Computed values

ZrTa4W3C8 (No. 160) by PET-MAD-S 1.6 (machine-learned potential) → Hill-averaged shear modulus GH 145.6 GPa, modulus of elasticity (Hill average) 371.4 GPa, C11 457.9 GPa, C12 176.2 GPa, C13 195.5 GPa, C33 431.0 GPa
SnPbGe2Si16 (No. 6), (001) in-plane biaxial strain of +3% by GFN1-xTB (tight binding) → cell volume per atom 24.5 Å^3/atom
CsRbCd2F6 (No. 225), uniaxially strained by +1% along [111] by HSE06@PBE → computed Eg (direct) 5.091 eV
BaSrTi2O6 (No. 225) by MACE-MPA-0+D3(BJ) (machine-learned potential) → cell volume per atom 12.5 Å^3/atom
ScGeSbTe4 (R3m), +1% biaxial strain in the (0001) plane by rVV10 (remark: doubtful: the gap is so narrow that the bands may be crossed or inverted) → computed Eg (direct) 0.311 eV
Y3Au3Sb4 (No. 220), (001) in-plane biaxial strain of +2.4% by r2SCAN meta-GGA → cell volume per atom 25.0 Å^3/atom [expt.: unstrained Y3Au3Sb4 (I-43d): volume = 23.66 Å³/atom (diffraction)]
K3NaPb8 (P3m1), on the lattice of K3NaAu8 by DFT (PBE) → N(E) within ~0.4 eV of EF 0.288 states/eV per atom
CdAgCu2 (No. 123) by DFT (PBEsol) (remark: doubtful) → cell volume per atom 14.7 Å^3/atom
ZrTiSiGe (No. 47) by PET-OMAD-S (machine-learned potential) → bulk modulus B 120 GPa
Ag2InAlSe4 (No. 40) by DFT (PBEsol) → ΔHf -0.43 eV/atom
RbScRu2O6 (No. 121), in the unit cell of KScRu2O6 by optB86b-vdW → N(E) within ~0.2 eV of EF 0.594 states/eV per atom
PbZrO3 (No. 38), (100) in-plane biaxial strain of +1.5% by PET-MAD-S 1.6 (machine-learned potential) → cell volume per atom 14.9 Å^3/atom [expt.: unstrained PbZrO3 (Amm2): volume = 14.36 Å³/atom (diffraction)]
NbTi3O8 (P2/m), +3% shear strain between [010] and [001] by RPBE → computed band gap 0.00 eV
Ti (Im-3m) by DFT-LDA → N(E) within ~0.2 eV of EF 2.014 states/eV per atom, mean Fermi speed 3.317 10⁵ m/s
Pt3Cu (No. 47), uniaxially strained by +1.2% along [001] by DFT (PBE) → cell volume per atom 14.8 Å^3/atom
hexagonal close-packed Re by rev-vdW-DF2 → cell volume per atom 14.7 Å^3/atom [expt.: volume = 14.71 Å³/atom (diffraction)]
monoclinic GaAlO3, [010]–[001] shear strain: +5.4% by PET-OMAD-S (machine-learned potential) → strain energy 5.254 meV per atom, shear component of the stress tensor 3.072 GPa
Zn2Al5 (C2/m) by DFT (PBE) (remark: without LO-TO splitting) → maximum zone-center phonon frequency (no LO-TO splitting) 308 cm⁻¹
sphalerite ZnTe, (001) in-plane biaxial strain of +1% by r2SCAN+D3(BJ) → strain energy 0.977 meV per atom, average in-plane stress (σxx + σyy)/2 (tensile > 0) 0.690 GPa
MnCoB8 (No. 10), (001) in-plane biaxial strain of -1.5% by DFT (PBE) → distance from Mn to its farthest first-shell neighbor 2.232 angstrom, perpendicular strain ε⊥ along the (001) normal 0.796 %
SnO2 (No. 12) by HSE06 hybrid DFT → computed Eg (direct) 2.466 eV [expt.: SnO2 (P42/mnm): band gap = 3.5 eV (n-type electrode)]
In2Ag3Bi2 (C2/m) by PET-OMat-S (machine-learned potential) → cell volume per atom 24.8 Å^3/atom
Nb4N5 (No. 87), (100) in-plane biaxial strain of -1.5% by PET-MAD-S 1.6 (machine-learned potential) → strain energy 9.044 meV per atom, average in-plane stress (σxx + σyy)/2 (tensile > 0) -8.679 GPa
Ti5Co11 (No. 99), (100) in-plane biaxial strain of +0.8% by DFT (PBEsol) → lattice constant c 14.12 angstrom, crystallographic density Dx 7.960 g/cm3, average nearest-neighbor distance ⟨dNN⟩ 2.448 angstrom, distance from titanium to the closest atom in its first coordination shell 2.382 angstrom, distance from Ti to its farthest first-shell neighbor 2.833 angstrom, perpendicular strain ε⊥ along the (100) normal -0.983 %
BaAl2SnO6 (P4/mmm) by DFT (PBEsol) → a-axis length 3.799 angstrom, lattice constant c 7.388 angstrom, crystallographic density Dx 6.323 g/cm3, average nearest-neighbor distance ⟨dNN⟩ 2.009 angstrom
GeC5 (No. 156) by GW (G0W0@PBE) → computed band gap 1.91 eV
LiCr3O8 (No. 58), uniaxially strained by -1% along [001] by r2SCAN meta-GGA (remark: not the ground state) → largest local magnetic moment (spin contribution) 2.300 μB, strain energy 0.667 meV per atom, uniaxial stress (+ tensile, − compressive) -1.833 GPa
V4GaS8 (F-43m) by r2SCAN meta-GGA → magnetic moment 0.38 μB per atom [expt.: saturation moment per atom = 0.062 μB]
Hf2NbCr2N5 (No. 160) by MACE-MPA-0 (machine-learned potential) → bulk modulus B 242 GPa
InAl2N3 (No. 8) by DFT (PBE) → mean bond length between the Al site and its 4 nearest neighbours 1.936 angstrom
HfMo2N3 (P-6m2) by MACE-MPA-0 (machine-learned potential) → ΔHf -0.66 eV/atom
NbF5 (I4/m), on the lattice of BiF5 by r2SCAN+D3(BJ) → computed Eg (direct) 5.134 eV